With PET-OMat-S (machine-learned potential), we obtain for CuCPS in R3m (R3m order with 40% unlike pairs) a volume of 20 Å³ per atom.
With HSE06, we obtain for Mn8C in Fm-3m (remark: doubtful) a formation energy from the elements of 0.3 eV atom⁻¹.
Experiment gives ThCuPO (P4/nmm) a = 3.894 Å. With r²SCAN, we obtain for ThCuPO in P4/nmm a unit-cell edge length a of 3.893 Å, a c-axis lattice parameter of 8.306 Å, a crystallographic density Dx of 9.038 g cm⁻³ and a mean nearest-neighbour distance of 2.392 Å.
Calculations on SrSnZr2O6 in R3 (P = 8 GPa) with r²SCAN yield an average electron effective mass of 0.75 m0.
Calculations on Pd6MnNiS8 in P2/m (+1% uniaxial strain along [100]) with r²SCAN yield a maximum first-shell bond length around nickel of 2.210 Å and an average transverse strain of -0.332 %.
Calculations on CdPb5S2Se4 in P1 (lattice parameters set to CdHg5S2Se4 values) with r²SCAN yield a hole effective mass (harmonic mean over directions) of 0.685 m0.
Calculations on Cd2MgSe3 in Immm (lattice parameters set to Ca2MgSe3 values) with LDA yield a theoretical VBM–CBM gap of 0.0 eV.
With r2SCAN+D3(BJ), we obtain for C3ClBrTe3 in P2_1/c (P = 4 GPa) a volume of 22 Å³ per atom.
With vdW-DF-C09, we obtain for NaGaTe2 in P-4m2 (biaxially strained by -0.5% in the (001) plane) an E_strained − E_unstrained of 0.313 meV atom⁻¹ and a mean in-plane normal stress in the tension-positive convention of -0.303 GPa.
Calculations on Sc4RuAg3 in P4/mmm with r²SCAN yield a compression modulus of 99 GPa.
Calculations on Cr2Ga2SeS5 in Cm (alternating spin-up and spin-down (001) planes) with r2SCAN+rVV10 yield a magnetization M of 0.0 μB/atom.
With HSE06, we obtain for Ca2TaO3 in Immm (P = 4 GPa) a density of electronic states g(E) within roughly 0.2 eV on either side of the Fermi level of 0.251 states/eV per atom.
Calculations on TiCr5Ga2 in P-4m2 (-1.5% uniaxial strain along [100]) with HSE06 yield a theoretical VBM–CBM gap of 0.0 eV.
In the lab, unstrained MgGeP2 (sphalerite, F-43m) shows a band gap of 2.0 eV. Calculations on chalcopyrite MgGeP2 (biaxially strained by +3% in the (001) plane) with MGGAC yield a theoretical VBM–CBM gap of 1.9 eV.
Calculations on rhombohedral LaAlO3 in R-3c (strained +3.6% in shear between [1-100] and [11-20]) with LAK yield an average electron effective mass of 0.66 m0.
With GGA-PBEsol, we obtain for FePd2PtNi4 in Pm (remark: doubtful: it relaxed to a cell whose proportions differ from the given one's by over 8%) a magnetization M of 0.8 μB/atom.